C7H7BrN2S (P-1): theory against experiment

Volume. Calculations give 12.13 Å³/atom with optPBE-vdW, 11.53 Å³/atom with PET-OMat-S+D3(BJ) (machine-learned potential), 11.6 Å³/atom with rVV10, 11.62 Å³/atom with r²SCAN+D3(BJ), 11.99 Å³/atom with HSE06+D3 and 11.51 Å³/atom with r²SCAN+rVV10. Experiment gives 11.90 Å³/atom (100 K, diffraction).